{"compound": "orthorhombic ordered Cd0.25Zn0.75Se0.75Te0.25", "space_group": "Pmm2, orthorhombic", "system": "uniaxially strained by +2.4% along [010]", "method": "HSE", "calculated band gap [eV]": 1.72}
{"compound": "BaMgGa3", "space_group": "F222", "method": "GGA-PBEsol", "calculated band gap [eV]": 0.00}
{"compound": "monoclinic ordered MgZn2Sb0.5As1.5", "space_group": "Cm, monoclinic", "method": "GGA-PBEsol", "calculated band gap [eV]": 0.00}
{"compound": "cubic GaCoMn2", "space_group": "F-43m, cubic", "system": "(111) biaxial strain, ε = +2.4%", "method": "r²SCAN", "calculated band gap [eV]": 0.00, "expt.": "unstrained GaCoMn2 (F-43m): band gap 0 eV (metallic, no gap)"}
{"compound": "C2BiO3", "space_group": "C2/m", "system": "-2.4% biaxial strain in the (100) plane", "method": "TPSSh", "calculated band gap [eV]": 3.19}
{"compound": "rhombohedral BiSc2NaO6", "space_group": "R3, rhombohedral", "system": "external pressure of 16 GPa", "method": "revPBE0+SOC", "calculated band gap [eV]": 4.67}
{"compound": "Be2STe", "space_group": "I-42d", "system": "+3.6% biaxial strain in the (001) plane", "method": "HSE", "calculated band gap [eV]": 2.65}
{"compound": "rhombohedral Au2CaSi", "space_group": "R-3m, rhombohedral", "method": "optB88-vdW", "calculated band gap [eV]": 0.00}
{"compound": "cubic ordered Zn0.5Cd0.5Ga2O4", "space_group": "F-43m, cubic", "method": "TPSS", "calculated band gap [eV]": 2.11}
{"compound": "tetragonal Zn2MgO3", "space_group": "I-4m2, tetragonal", "system": "external pressure of 2 GPa", "method": "DD-RSH-CAM", "calculated band gap [eV]": 4.75, "expt.": "Zn2MgO3 (alloy, P63mc): band gap 3.99 eV (film, optical transmission)"}
{"compound": "rhombohedral InTe", "space_group": "R-3m, rhombohedral", "system": "(0001) biaxial strain, ε = -2.4%", "method": "HSE06+D3(BJ)", "calculated band gap [eV]": 1.15, "expt.": "unstrained InTe (I4/mcm): band gap 0.22 eV (polycrystal, optical absorption)"}
{"compound": "cubic Mn4TiNb", "space_group": "F-43m, cubic", "system": "keeping the HfTiMn4 lattice", "method": "WC", "calculated band gap [eV]": 0.00}
{"compound": "orthorhombic Mo3TaTi2", "space_group": "Cmm2, orthorhombic", "method": "HSE", "calculated band gap [eV]": 0.00}
{"compound": "tetragonal Cu2MgGeSe4", "space_group": "I-42m, tetragonal", "system": "uniaxially strained by +1.5% along [001]", "method": "evGW0@r²SCAN", "calculated band gap [eV]": 0.89}
{"compound": "tetragonal ZrPS", "space_group": "P4/nmm, tetragonal", "method": "HISS", "calculated band gap [eV]": 0.00}
{"compound": "AuAs3O8", "space_group": "C2/m", "method": "GGA-PBEsol", "calculated band gap [eV]": 0.63}
{"compound": "orthorhombic Ta3HfCN3", "space_group": "Amm2, orthorhombic", "method": "HSE", "calculated band gap [eV]": 0.00}
{"compound": "tetragonal In2Ir", "space_group": "P4/mmm, tetragonal", "method": "r²SCAN", "calculated band gap [eV]": 0.00}
{"compound": "rock-salt PbSe", "space_group": "Fm-3m, cubic", "method": "HSE", "calculated band gap [eV]": 0.78, "expt.": "band gap 0.26 eV (295 K, optical absorption edge)"}
{"compound": "orthorhombic MgCaSrPSb", "space_group": "Cmc2_1, orthorhombic", "method": "r²SCAN", "calculated band gap [eV]": 1.23}
{"compound": "triclinic AlGaMgSeSTe2", "space_group": "P1, triclinic", "system": "(010) biaxial strain, ε = +1.5%", "method": "evGW@r²SCAN", "calculated band gap [eV]": 3.42}
{"compound": "tetragonal Al2Se2Te", "space_group": "I4_1md, tetragonal", "system": "uniaxially strained by -3% along [100]", "method": "GGA-PBEsol", "calculated band gap [eV]": 2.18}
{"compound": "monoclinic Bi3Sc4Lu2Te3", "space_group": "C2/m, monoclinic", "method": "HSE", "calculated band gap [eV]": 0.00}
{"compound": "Ga9NAs8", "space_group": "P31m", "system": "+0.8% biaxial strain in the (10-10) plane", "method": "GGA-PBEsol", "calculated band gap [eV]": 0.00}
{"compound": "Be2Hg2ZnS5", "space_group": "I-4m2", "method": "TASK", "calculated band gap [eV]": 2.06}
{"compound": "1T-SiTe2", "space_group": "P-3m1", "system": "+2% uniaxial strain along [11-20]", "method": "rVV10", "calculated band gap [eV]": 0.00}
{"compound": "LiSr2CuO4", "space_group": "P4/mmm", "method": "AM05", "calculated band gap [eV]": 0.28}
{"compound": "rhombohedral ZnCaSi2", "space_group": "R-3m, rhombohedral", "method": "r²SCAN-L", "calculated band gap [eV]": 0.00}
{"compound": "CdSnF6", "space_group": "P312", "system": "on the lattice of MgSnF6", "method": "QSGW", "calculated band gap [eV]": 9.30}
{"compound": "LaAu2Zn2", "space_group": "Fmmm", "method": "r²SCAN", "calculated band gap [eV]": 0.00}
{"compound": "orthorhombic AlPd2Mg2", "space_group": "Immm, orthorhombic", "system": "+1.5% strain along [001], no Poisson relaxation", "method": "HSE", "calculated band gap [eV]": 0.00}
{"compound": "trigonal NbLiO3", "system": "under biaxial strain of +1% in the (11-20) plane, other dimensions fixed", "method": "HSE", "calculated band gap [eV]": 5.11, "expt.": "unstrained NbLiO3 (R3c): optical gap 3.81 eV (powder, direct allowed Tauc fit, UV-Visible Tauc plot)"}